First-principles data

NaLiTe [Pnma, no. 62] by DFT-PBEsol => average volume per atom 23.9 Å3/atom [lab value: volume = 25.07 Å³/atom (diffraction)]
MgCdPb2O4 [Pm], +5.4% shear strain between [001] and [010] by PW91 => electron band mass 0.60 m₀
RbLiTe2 [P6_3/mmc, no. 194], at 1.5 GPa by DFT-HSE06 => calculated electronic band gap 0.45 eV
hexagonal gallium(III) phosphide by LAK => elastic stiffness c13 33.66 GPa, elastic stiffness c33 240.8 GPa, elastic stiffness c44 56.43 GPa, ν_H 0.214, estimated Vickers hardness (empirical correlation) 10.35 GPa, aggregate compressional wave velocity V_P 6.878 km/s [lab value: GaP (F-43m): Poisson's ratio = 0.31 (single crystal), longitudinal speed of sound = 6.32 km/s (298 K); GaP (zincblende, F-43m): Knoop hardness = 945 kgf/mm²]
LaGe2TaO6 [P4/mmm] by DFT-PBE => DOS near E_F (about ±0.2 eV) 0.285 states/eV per atom
Sc2In2AlN5 [R3m, no. 160] by PET-OMat-S (machine-learned potential) => Voigt–Reuss–Hill shear modulus 112.1 GPa, E_VRH 280.2 GPa, elastic stiffness c11 354.0 GPa, elastic stiffness c12 122.7 GPa, elastic stiffness c13 85.20 GPa, elastic stiffness c33 388.6 GPa
WMoSe2Te2 [P-6m2, no. 187] by rev-vdW-DF2 => average volume per atom 22.9 Å3/atom
Zr3Nb2C5 [I4/mmm], on the lattice of Ta3Nb2C5 by revPBE => DOS near E_F (about ±0.2 eV) 0.281 states/eV per atom